Simulation summary

BLYP predicts that NiAuIn (Imma, No. 74) (uniaxial strain ε = +3% along [010]) has a volume per atom of 20.6 Å3/atom.
LDA gives BaPbTe2 (R-3m) (remark: without LO-TO splitting) a top zone-centre optical mode of 107 1/cm.
HISS gives Ba$_{2}$Al$_{3}$GaTe$_{8}$ (P$\bar{4}$2m, No. 111) a m$_{e}$* of 0.30 m_e.
PBEsol0 predicts that InAl$_{2}$Ga$_{2}$PAs$_{4}$ (Cm, No. 8) has a volume per atom of 22.8 Å3/atom.
RS-DDH gives Au3VTe4 (P-43m) a calculated minimum direct band gap of 1.134 eV.
r2SCAN gives MgIn$_{2}$Se$_{4}$ (I$\bar{4}$2m, No. 121) (biaxial ε$_{∥}$ = +0.8%, (110) plane) a lowest zone-center optical phonon frequency (negative if imaginary) of 65.00 1/cm.
HSE06 gives CrTaF6 (Fm-3m) (remark: doubtful: it includes the strain energy of another functional's geometry) a formation energy of -2.90 eV per atom.
HSE06 gives La$_{4}$Ag$_{2}$O (I4/mmm, No. 139) a volume per atom of 27.7 Å3/atom.
r2SCAN predicts that TiNb2 (Fd-3m) (remark: doubtful) has an electron-phonon resistivity at 300 K of 110.5 micro-ohm cm.
MS0 predicts that K$_{2}$ThCl$_{4}$IBr (Cm, No. 8) has a formation energy of -2.07 eV per atom.
LDA predicts that CaNi$_{4}$O$_{8}$ (R$\bar{3}$m, No. 166) has a net magnetization of 0.13 μB/atom.
r2SCAN gives Rb$_{2}$KTlCl$_{4}$ (P2/m, No. 10) a volume per atom of 34.2 Å3/atom.
PBEsol gives KLi$_{2}$P (R$\bar{3}$m, No. 166) (remark: without LO-TO splitting) a top zone-centre optical mode of 462 1/cm.
PBEsol predicts that MgCu$_{2}$Al$_{3}$ (P4/mmm, No. 123) has a basal-plane resistivity scaling figure of merit (ρ$_{0λ}$) of 8.612 10⁻¹⁶ Ω m², a bulk resistivity × MFP, c direction of 10.98 10⁻¹⁶ Ω m², a VRH Poisson's ratio of 0.259, a polycrystalline longitudinal sound velocity of 6.122 km s⁻¹, a transverse elastic wave velocity in the polycrystal of 3.494 km s⁻¹ and a Debye temperature from elastic wave velocities of 470.6 K.
PBEsol gives Ag2Al (Fm-3m) an elastic stiffness c44 of 14.65 GPa, a VRH Poisson's ratio of 0.436, a polycrystalline longitudinal sound velocity of 3.753 km s⁻¹, a transverse elastic wave velocity in the polycrystal of 1.267 km s⁻¹ and a Debye temperature from elastic wave velocities of 162.2 K.
HSE06 gives Au$_{3}$Ag (Pmm2, No. 25) a lowest zone-center optical phonon frequency (negative if imaginary) of 46.34 1/cm.
PBEsol predicts that MgCuInTe$_{3}$ (Cm, No. 8) has a volume per atom of 30.8 Å3/atom.
PBEsol gives ZnInGaS$_{4}$ (I$\bar{4}$, No. 82) an ω$_{max}$(Γ) of the simulation cell of 345.2 1/cm and a hole effective mass (harmonic mean over directions) of 0.406 m_e.
sX-LDA gives Na2LiAs9 (C2/m) a calculated energy gap of 0.00 eV.
LDA predicts that LaIn (Cmcm, No. 63) has an electronic DOS in a window of about ±0.2 eV centered on the Fermi energy of 1.199 states/eV per atom and an average Fermi velocity of 2.061 10⁵ m/s.
PBEsol gives Au3Sn6BiSb2 (C2/m) (+1.5% uniaxial strain along [001]) a volume per atom of 25.5 Å3/atom.
PBEsol predicts that CsRbSe (F$\bar{4}$3m, No. 216) has a bulk modulus K of 14 GPa.
mTASK predicts that cubic Mg$_{2}$Si (uniaxial strain ε = -1.2% along [001]) has a calculated minimum direct band gap of 2.995 eV. In the lab, unstrained Mg2Si (Fm-3m) shows a smallest direct gap of 2.17 eV.
PET-MAD-S 1.6 (machine-learned potential) predicts that Li2SiF6 (P-31m) has a lowest zone-center optical phonon frequency (negative if imaginary) of 153.3 1/cm.
PET-OMat-S+D3(BJ) (machine-learned potential) predicts that ferroelectric LiTaO3 (R3c) (+4.5% biaxial strain in the (0001) plane) has a volume per atom of 11.2 Å3/atom. Measurements on unstrained LiTaO3 (R3c) find a volume of 10.56 Å³/atom (diffraction).
PBEsol predicts that NH$_{4}$At (Imm2, No. 44) (biaxial ε$_{∥}$ = +1%, (001) plane) has a volume per atom of 17.1 Å3/atom.
r2SCAN-L gives CaAg$_{2}$Ge (R$\bar{3}$m, No. 166) a volume per atom of 21.6 Å3/atom.
PET-OMAD-S (machine-learned potential) predicts that ZnVN$_{2}$ (R$\bar{3}$m, No. 166) has a lowest zone-center optical phonon frequency (negative if imaginary) of 101.2 1/cm.
HISS+SOC gives chalcopyrite CuGaS$_{2}$ a calculated minimum direct band gap of 2.876 eV. In the lab, CuGaS2 (I-42d) shows a band gap of 2.47 eV (295 K, E0(A) transition).
PBEsol gives CaGa$_{2}$Sb$_{2}$O$_{7}$ (R32, No. 155) a volume per atom of 15.7 Å3/atom.
PBEsol predicts that Au$_{3}$ZnAl$_{2}$ (P4/mmm, No. 123) has a bulk modulus K of 136 GPa.
r2SCAN predicts that Mo2Al2C (P63/mmc) has a basal-plane ρ$_{e}$-ph at 300 K of 18.57 micro-ohm cm, a phonon-limited resistivity along the c axis at 300 K of 388.2 micro-ohm cm, an EPC constant λ of 0.347 and an electron mean free path at 300 K of 6.643 nm.